As measured, unstrained Sr2NiWO6 (tetragonal B-site ordered double perovskite, I4/m) has an ordered moment of 1.9 μB (for Ni, 1.5 K, neutron powder diffraction). We ran HSEsol on tetragonal Sr2NiWO6 (uniaxial [001] strain of +2%) and found that its largest local spin magnetic moment μ_spin is 1.729 μ_B. When ScRuC2 (space group P4/nmm) (on the lattice of ScFeC2) is calculated with PET-OMat-S (machine-learned potential), the bulk modulus is 363 GPa. When monoclinic TiTe3 (space group P2_1/m) is calculated with r2SCAN+D3(BJ), the formation energy per atom is -0.58 eV/atom. We ran HSEsol on tetragonal K2SnBr6 (space group I4/m) and found that its calculated direct gap E_g,dir is 2.787 eV and its median optical transition energy is 8.999 eV. When monoclinic NbRh2Al5 (space group Cm) is calculated with r2SCAN meta-GGA, the crystal density is 6.012 g/cm3, the avg. NN distance r_NN is 2.548 Å, the a is 18.40 Å, the lattice constant b is 2.942 Å, the c-axis length is 4.430 Å and the lattice angle β of the conventional cell is 93.11 deg. We ran optB88-vdW on monoclinic V3Te2Se4 (space group Cm) (uniaxial [010] strain of +2%) and found that its DOS within ~0.2 eV of E_F is 0.559 states/eV per atom. We ran r2SCAN meta-GGA on cubic ZrPdAgTl (space group F-43m) and found that its DOS within ~0.2 eV of E_F is 0.366 states/eV per atom and its mean magnitude of the group velocity on the Fermi surface is 5.441 10⁵ m/s. We ran PET-OMat-S (machine-learned potential) on hexagonal LaNbB4 (space group P6/mmm) and found that its stiffness matrix element C44 is 228.0 GPa, its Poisson's ratio (Voigt–Reuss–Hill average) is 0.114, its aggregate compressional wave velocity V_P is 8.649 km/s, its aggregate shear-wave velocity V_S is 5.710 km/s and its Debye temperature from elastic constants is 830.0 K. When cubic KReF6 (space group Fm-3m) (ε = +3% along [110], all other strain components zero) is calculated with WC, the magnetization M is 0.25 μB/atom. We ran LAK on Ti2CrN3 (space group I4/mmm) (-0.75% biaxial strain in the (001) plane) and found that its DOS within ~0.2 eV of E_F is 0.444 states/eV per atom, its spin polarisation near the Fermi level is 1.00 %, its largest local spin magnetic moment μ_spin is 2.637 μ_B, its strain energy E_s is 2.045 meV atom⁻¹ and its mean biaxial stress (tension positive) is -4.883 GPa. When tetragonal LaAsSb (space group P4/nmm) is calculated with PET-OMat-S (machine-learned potential), the V/N is 27.8 Å^3/atom. When cubic Xe (space group Im-3m) (+1.2% [001]/[110] shear strain) is calculated with r2SCAN+D3(BJ), the strain energy E_s is 0.092 meV atom⁻¹ and the τ is 0.038 GPa.